At the PBE+rVV10L level, ordered W0.75Mo0.25S0.25Se1.75 in P3m1 shows a computed band gap of 0.7 eV.
According to LAK, rutile VO2 in P42/mnm has a near-Fermi-level density of states (DOS, window half-width ≈ 0.2 eV) of 0.794 states/eV per atom.
According to DFT (LDA), alpha-germanium selenide (-0.75% uniaxial strain along [001]) has an electron band mass of 0.24 m_0.
According to PBE+D3(BJ), ordered NbSe1.5Te0.5 in P-6m2 (P3m1 order with 15% unlike pairs) has a mass per unit volume of 7.115 g/cm³, a mean NN distance of 2.639 Å, an a of 3.460 Å and a unit-cell parameter c of 24.77 Å.
According to WC, K2CoPtF6 in P4/mmm has a V/N of 15 Å³ per atom.
According to DFT-PBEsol, rocksalt cesium chloride (-1% biaxial strain in the (001) plane) has a lowest Γ-point phonon frequency excluding acoustic modes (imaginary reported as negative) of 93.97 cm⁻¹, an orientationally averaged electronic relative permittivity ε_r,∞ of 2.526, a zero-frequency electronic refractive index (directional average) of 1.589 and a n_e − n_o of -0.006. Experimentally, unstrained CsCl (Fm-3m) has a refractive index of 1.534 (at 589 nm, 6-coordinate polymorph). Experimentally, unstrained CsCl (Pm-3m) has an electronic permittivity of 2.6 (table mostly at 300 K).
At the MACE-MPA-0 (machine-learned potential) level, HfCoB in P-62m shows a heat of formation of -0.7 eV atom⁻¹.
According to MACE-MPA-0 (machine-learned potential), GaIn6P7 in R3m has a lowest Γ-point phonon frequency excluding acoustic modes (imaginary reported as negative) of 31.16 cm⁻¹.
According to hybrid DFT (HSE06), KLaTi2O6 in I-42m (+1.5% biaxial strain in the (001) plane) has a computed band gap of 3.4 eV.
At the PET-OMat-S (machine-learned potential) level, ordered Hg0.5Cd0.5S0.5Se0.5 in Pmm2 shows a bulk modulus K of 47 GPa.
At the DFT-PBEsol level, gamma-Nb4N3 in I4/mmm (+3% biaxial strain in the (001) plane) shows a near-Fermi-level density of states (DOS, window half-width ≈ 0.2 eV) of 0.429 states/eV per atom, a strain energy E_s of 41.02 meV per atom and a mean in-plane stress (negative in compression) of 17.86 GPa.
At the SevenNet-l3i5 (machine-learned potential) level, Sb2MnFeO6 in R3 shows a V/N of 13 Å³ per atom.
According to MACE-MPA-0+D3(BJ) (machine-learned potential), α-BeCl2 in Ibam (-1% biaxial strain in the (100) plane) has a V/N of 22 Å³ per atom. In the lab, unstrained BeCl2 (Ibam) shows a volume of 22.58 Å³/atom (diffraction).
At the r²SCAN0 level, BaPbZr2O6 in Pmm2 shows a computed band gap of 5.9 eV.
According to PET-MAD-S 1.6 (machine-learned potential), Cs2PbF6 in Fm-3m has a V/N of 22 Å³ per atom.
According to DFT-PBE, ordered BaZr0.5Ti0.5O3 in P4/mmm (+2.4% biaxial strain in the (001) plane) has a computed band gap of 2.1 eV. When unstrained BaZr0.5Ti0.5O3 (alloy, Pm-3m) is measured, the band gap is 3.3 eV (diffuse reflectance).